Calculated properties

Compound; Symmetry; Case; Functional; Remark; Result; observed
orthorhombic Sc5Fe2Cu; Fmmm, orthorhombic; gold at the copper position (AuCu), 1 out of 4; TM; -; electronic density of states near the Fermi level (within about 0.4 eV) 1.140 states/eV per atom; -
orthorhombic KCd2F5; Immm, orthorhombic; -; GGA-PBEsol; -; lowest optical phonon frequency at Γ (imaginary shown as negative) 38.91 cm^-1; -
trigonal Na3InCl6; P-31c, trigonal; (0001) surface plane, t_film = 12.4 Å; HSE12s; doubtful: it includes the strain energy of another functional's geometry; specific surface energy 0.09 J m-2; -
monoclinic Sb4Te3; C2/m, monoclinic; molybdenum at the antimony position (MoSb) (site 4 of 4), 1 out of 24; optB86b-vdW; doubtful: it includes the strain energy of another functional's geometry; energy of substitution 1.17 eV; -
tetragonal PdAu2In; I-4m2, tetragonal; -; GGA-PBEsol; -; mean atomic volume 17.0 Å^3/atom; -
PbCd5S2Se4; Cm; neutral Cd vacancy (site 2 of 5), 36-atom cell; LDA; -; "computed largest gap near EF 1.014 eV; computed energy of the lowest unoccupied state relative to the highest occupied state 1.014 eV"; -
monoclinic Ag2GeS3; Cc, monoclinic; mercury at the silver position (HgAg) (site 1 of 2), 1 out of 12; N12; -; "computed largest gap near EF 0.324 eV; computed energy of the lowest unoccupied state relative to the highest occupied state 0.000 eV"; undoped Ag2GeS3 (Cmc21): band gap = 1.98 eV (optical absorption edge)
tetragonal Ti2WAl; P4/mmm, tetragonal; -; MS-PBEl; -; electronic density of states near the Fermi level (within about 0.4 eV) 0.633 states/eV per atom; -
Mn4GaAl5; C2/m; (100) surface, 11.8 Å film; r2SCAN+rVV10; -; total magnetic moment per atom 1.29 μB/atom; -
orthorhombic Cs2PdTe2; Immm, orthorhombic; (100) surface plane, t_film = 6.1 Å; HSE; doubtful; WF 2.74 eV; -
orthorhombic Ba4Ag3Cu; Pmm2, orthorhombic; neutral interstitial carbon (C_i), 32-site supercell; HSE; -; electronic density of states near the Fermi level (within about 0.4 eV) 0.585 states/eV per atom; -
monoclinic Cd5S2Se2Te; Cm, monoclinic; -; Stillinger-Weber (force field); -; bulk modulus B 54 GPa; -
orthorhombic K2CuPbN6O12; Fmmm, orthorhombic; neutral copper self-interstitial (Cu_i), vs. pure elements, 44 atoms/cell; HSE; doubtful: it includes the strain energy of another functional's geometry; formation energy E_f 2.37 eV; -
Zr5InPb3; P63/mcm; Zn substituting for In, 1 in 4; r²SCAN; -; electronic density of states near the Fermi level (within about 0.4 eV) 0.640 states/eV per atom; -
monoclinic Mo5Si3; C2/c, monoclinic; hafnium at the molybdenum position (HfMo) (15-fold site), 1 out of 20; SOGGA; -; energy of substitution -0.64 eV; -
monoclinic CsSc3Cu2Te6; C2/m, monoclinic; neutral scandium antisite on the tellurium site (ScTe) (next to 3 Cu and 2 Sc), vs. pure elements, 36 atoms/cell; GGA-PBEsol; doubtful; formation energy E_f 2.93 eV; -
tetragonal SrRuFeGe2; I-4m2, tetragonal; (100) surface plane, t_film = 6.1 Å; HSE; -; "electronic density of states near the Fermi level (within about 0.2 eV) 0.262 states/eV per atom; near-EF spin polarization 24.49 %; maximum spin magnetic moment on a single atom 3.289 Bohr magnetons"; -
AlB2-type ScB2; P6/mmm, hexagonal; (10-11) surface plane, t_film = 12.8 Å; r²SCAN; -; WF 3.75 eV; ScB2 (P6/mmm): work function = 2.9 eV (Richardson constant 4.6, thermionic emission)
rhombohedral NiPtO3; R-3, rhombohedral; -; HSE; not the ground state; "computed largest gap near EF 3.380 eV; computed energy of the lowest unoccupied state relative to the highest occupied state 3.380 eV; maximum spin magnetic moment on a single atom 1.726 Bohr magnetons"; -
MgY2Te4; C2/m; (010) surface, 10.6 Å film; r²SCAN; -; electron affinity (EA) 3.77 eV; -
monoclinic TaHf2S4Se2; Cm, monoclinic; -; HISS; -; computed energy band gap 0.00 eV; -
orthorhombic CrOCl; Pmmn, orthorhombic; sheet, 1 layer thick; r2SCAN+rVV10; -; electron affinity (EA) 4.94 eV; -
Cu2O; Pn-3m; (311) surface, 6.4 Å film; vdW-DF; -; ionization potential 4.78 eV; Cu2O (Pn-3m): ionisation energy = 5.15 eV (photoemission threshold)
hexagonal CaAu3Zn3; P63/m, hexagonal; (0001) surface plane, t_film = 10.5 Å; GGA-PBEsol; -; WF 3.41 eV; -